Computed values

SrCu<sub>4</sub>As<sub>2</sub> in R-3m by r²SCAN -> % change in a per 1% change in cell volume 0.28, percentage change in lattice constant c for a volume change of 1% 0.44
rhombohedral boron carbide by r²SCAN -> fixed-lattice el-ph contribution to dE_g/dT at 300 K -0.17 meV/K, fixed-lattice el-ph contribution to ΔE<sub>g</sub>(ZPR) -249 meV, electron-phonon renormalization of the band gap at 300 K (fixed lattice) -267 meV
cubic antiperovskite Ca<sub>3</sub>GeO by HSE06+SOC -> undoped Seebeck coefficient at 300 K in the density-of-states scattering model 160 uV/K, undoped Seebeck coefficient at 600 K in the density-of-states scattering model 81 uV/K, undoped Seebeck coefficient at 900 K in the density-of-states scattering model 53 uV/K
In2TeSe in P-6m2, at 600 K by r2SCAN+rVV10 -> lattice thermal conductivity 2.3 W/(m·K), isotopically pure κ<sub>ph</sub> 2.3 W/(m·K), lattice thermal conductivity at a crystallite size of 100 nm 1.6 W/(m·K), phonon thermal diffusivity 1.8 mm²/s, C<sub>V</sub>/V 1.27 MJ/(m³ K), heat-capacity-weighted mean anharmonic linewidth relative to frequency (%) 2.7
MoCl<sub>3</sub> (molybdenum trichloride) in P-31c by HSE06 -> electronic dielectric constant 3.75, refractive index 1.94, Δn 0.244, sub-bandgap reflectance 0.102, electronic polarisability 11.1 Å³ per formula unit
AlWO4 in P21/c by r2SCAN+U and HSE06 -> electronic dielectric constant 5.59, lattice contribution to the permittivity ε<sub>latt</sub> 21.2, refractive index 2.37, Δn 0.304, sub-bandgap reflectance 0.165, electronic polarisability 8.79 Å³ per formula unit
BiGa<sub>2</sub>OF<sub>7</sub> in Imm2 by r²SCAN -> frequency of the strongest IR mode 451 cm^-1, maximum IR mode intensity 939 km/mol, summed IR intensity ΣI_IR 4190 km/mol, maximum polar LO phonon wavenumber 717 cm^-1
Pb<sub>15</sub>TiO<sub>17</sub> in Pmm2, T = 300 K by r2SCAN+rVV10 -> phonon frequency below which 50% of the heat is carried for a grain size of 100 nm 45 cm^-1, phonon frequency below which 90% of the heat is carried for a grain size of 100 nm 287 cm^-1
LiLa<sub>4</sub>AuO<sub>8</sub> in Cmmm by r²SCAN -> maximum polar LO phonon wavenumber 624 cm^-1
Ba<sub>3</sub>Fe<sub>2</sub>TeO<sub>9</sub> in P6<sub>3</sub>mc, T = 300 K by r2SCAN+U -> lattice thermal conductivity 2.6 W/(m·K), isotopically pure κ<sub>ph</sub> 2.6 W/(m·K), lattice thermal conductivity at a crystallite size of 100 nm 2.1 W/(m·K), phonon thermal diffusivity 1.1 mm²/s, C<sub>V</sub>/V 2.44 MJ/(m³ K), heat-capacity-weighted mean anharmonic linewidth relative to frequency (%) 2.4
TbCuPb in P6<sub>3</sub>mc by HSE06 -> S<sub>a</sub> (undoped, 300 K) -10 uV/K, S<sub>a</sub> (undoped, 600 K) -19 uV/K, S<sub>a</sub> (undoped, 900 K) -25 uV/K, intrinsic Seebeck coefficient along the c axis at 300 K -13 uV/K, intrinsic Seebeck coefficient along the c axis at 600 K -24 uV/K, intrinsic Seebeck coefficient along the c axis at 900 K -33 uV/K
Bi2Pd2O7 in Fd-3m by r²SCAN -> E<sub>hull</sub> 27 meV atom⁻¹, cohesive energy E<sub>c</sub> 3.84 eV/atom, ρ<sub>calc</sub> 8.81 g/cm³, formation energy E<sub>f</sub> calculated with spin–orbit coupling (SOC) -0.782 eV/atom
CdI2-type palladium ditelluride by PBEsol+SOC -> ω<sub>p</sub> (E ∥ a) 5.5 eV, ħω_p,c 5.0 eV; vs lab value: plasma energy = 4.5 eV (roughly, in the basal plane, at a low temperature, from the optical conductivity's spectral weight, on a single crystal)
Ag<sub>3</sub>TaTe<sub>2</sub>Se<sub>2</sub> in Cmm2 by r2SCAN and r2SCAN+rVV10 (remark: signs depend on the cell's orientation) -> r<sub>51</sub>^el 1.10 pm/V, r<sub>33</sub>^el -1.01 pm/V, r<sub>13</sub>^el 1.05 pm/V, r<sub>42</sub>^el -0.14 pm/V, r<sub>23</sub>^el -0.14 pm/V
CaSn<sub>4</sub>Te<sub>5</sub> in I4/mmm by r2SCAN+rVV10 -> Sn–Te nearest-neighbor distance 3.16 Å, Ca–Te nearest-neighbor distance 3.17 Å
InGaO<sub>3</sub> in R-3, T = 300 K by r²SCAN -> third-order anharmonic force in classically sampled thermal configurations as a percent of the harmonic force 14, four-phonon percentage of the total scattering rate of heat-carrying phonons 4, 100 × κ<sub>C</sub>/(κ<sub>P</sub> + κ<sub>C</sub>) 3
orthorhombic germanium disulfide, holes by HSE06+SOC (remark: The holes are so heavy that they may hop rather than move in bands, which the calculation assumes) -> S at carrier concentration 1e+18 cm⁻³ and T = 600 K 822 uV/K, S at carrier concentration 1e+19 cm⁻³ and T = 600 K 624 uV/K, S at carrier concentration 1e+20 cm⁻³ and T = 600 K 426 uV/K, S at carrier concentration 1e+21 cm⁻³ and T = 600 K 227 uV/K
YInSeS in P-6m2 by r2SCAN+rVV10 -> average on-site force constant of Y 129 N/m, average on-site force constant of In 19 N/m, average on-site force constant of Se 85 N/m, average on-site force constant of S 81 N/m
Sc2HfS5 in Cmcm by r²SCAN -> average Sc vibrational frequency ω<sub>av</sub> 211 cm^-1, average Hf vibrational frequency ω<sub>av</sub> 112 cm^-1, average S vibrational frequency ω<sub>av</sub> 233 cm^-1
K2Sm2IrO7 in R-3c, at 600 K by r²SCAN -> phonon frequency below which 50% of the heat is carried for a grain size of 100 nm 50 cm^-1, phonon frequency below which 90% of the heat is carried for a grain size of 100 nm 148 cm^-1
FeAl<sub>2</sub>B<sub>2</sub> in P4/mbm by r²SCAN -> lattice vibrational free energy at 50 K 76 meV atom⁻¹, lattice vibrational free energy at 100 K 76 meV atom⁻¹, lattice vibrational free energy at 200 K 70 meV atom⁻¹, lattice vibrational free energy at 298 K 59 meV atom⁻¹, lattice vibrational free energy at 600 K -12 meV atom⁻¹, lattice vibrational free energy at 1000 K -159 meV atom⁻¹
Sr<sub>3</sub>CrN<sub>3</sub> in P6<sub>3</sub>/m, free carriers (electrons) by HSE06+SOC -> S at carrier concentration 1e+18 cm⁻³ and T = 300 K -6 uV/K, S at carrier concentration 1e+19 cm⁻³ and T = 300 K -6 uV/K, S at carrier concentration 1e+20 cm⁻³ and T = 300 K -5 uV/K, S at carrier concentration 1e+21 cm⁻³ and T = 300 K 12 uV/K
Na2BeB2O5 in C2/c, electrons by r2SCAN+SOC -> S at carrier concentration 1e+18 cm⁻³ and T = 300 K -420 uV/K, S at carrier concentration 1e+19 cm⁻³ and T = 300 K -228 uV/K, S at carrier concentration 1e+20 cm⁻³ and T = 300 K -76 uV/K
SrSnTeO<sub>6</sub> in P312, T = 300 K by r²SCAN -> median group velocity v<sub>g</sub> of the heat carriers in the direction of maximum thermal conductivity 2.3 km/s, median relaxation time of heat-carrying phonons along the highest-κ direction 14 ps
Ag<sub>3</sub>Zn<sub>4</sub>F<sub>12</sub> in Im-3 by r²SCAN -> net magnetization 0.05 μB/atom
Te<sub>2</sub>O<sub>5</sub> (ditellurium pentoxide) in P2<sub>1</sub> by r²SCAN -> pressure shift rate of the highest-frequency vibrational mode 5.5 cm-1/GPa, Gruneisen parameter of the highest phonon mode 0.28, min. Grüneisen γ (modes ≥ 50 cm-1) 0.0, K<sub>0</sub> 42 GPa
In<sub>2</sub>Te<sub>5</sub> (diindium pentatelluride) in I4/m, free carriers (electrons) by HSE06+SOC -> S at carrier concentration 1e+18 cm⁻³ and T = 300 K -474 uV/K, S at carrier concentration 1e+19 cm⁻³ and T = 300 K -283 uV/K, S at carrier concentration 1e+20 cm⁻³ and T = 300 K -134 uV/K, S at carrier concentration 1e+21 cm⁻³ and T = 300 K -52 uV/K
LiSr<sub>2</sub>NH<sub>2</sub> in Pnma by r²SCAN -> volume 16.8 Å3/atom
Al4Cr2O9 in P-3c1, at 600 K by r2SCAN+U -> phonon frequency below which 50% of the heat is carried for a grain size of 100 nm 145 cm^-1, phonon frequency below which 90% of the heat is carried for a grain size of 100 nm 355 cm^-1
HgGa<sub>4</sub>P<sub>4</sub>Se in R3m by HSE06+SOC -> undoped Seebeck coefficient at 900 K -667 uV/K
CsAuSe<sub>3</sub> in C2/c by r2SCAN+rVV10 and r2SCAN -> frequency of the strongest IR mode 233 cm^-1, maximum IR mode intensity 33.5 km/mol, summed IR intensity ΣI_IR 129 km/mol, maximum polar LO phonon wavenumber 237 cm^-1
Ag<sub>7</sub>NiF<sub>12</sub> in R-3, XPS Ni 2p signal, reference: NiAl, in space group 221 by r²SCAN -> Fermi-level-referenced binding energy (BE) 853.27 eV, core-level shift 0.47 eV, initial-state component of the XPS chemical shift -0.58 eV, final-state relaxation component of ΔBE 1.04 eV